reidite (ZrSiO4), +2.4% biaxial strain in (001), no Poisson relaxation / PET-OMAD-S+D3(BJ) (machine-learned potential) (remark: without LO-TO splitting) / highest zone-center phonon frequency 820 cm⁻¹ [experimental value: unstrained ZrSiO4 (I41/a): highest zone-centre phonon 887 cm⁻¹ (298 K, Raman)]
Ni4W (I4/m) / PET-OMat-S (machine-learned potential) (remark: without LO-TO splitting) / highest zone-center phonon frequency 255 cm⁻¹
triclinic Tl2MgCaBrCl5 (P1), pressurized to 1 GPa / GGA-PBEsol (remark: without LO-TO splitting) / highest zone-center phonon frequency 305 cm⁻¹
orthorhombic HgCu2GeS2Te2 (Fmm2) / HSE06 (remark: without LO-TO splitting) / highest zone-center phonon frequency 339 cm⁻¹
hexagonal YCaKF6 (P-6) / r²SCAN (remark: without LO-TO splitting) / highest zone-center phonon frequency 426 cm⁻¹
rhombohedral LaHCl2 (R3m) / rVV10 (remark: without LO-TO splitting) / highest zone-center phonon frequency 1073 cm⁻¹
NiV (Pm-3m), on the lattice of MoV / HSEsol (remark: without LO-TO splitting) / highest zone-center phonon frequency 237 cm⁻¹
MoOBr2I2 (C2/m), -0.75% biaxial strain in the (001) plane / LDA (remark: without LO-TO splitting) / highest zone-center phonon frequency 633 cm⁻¹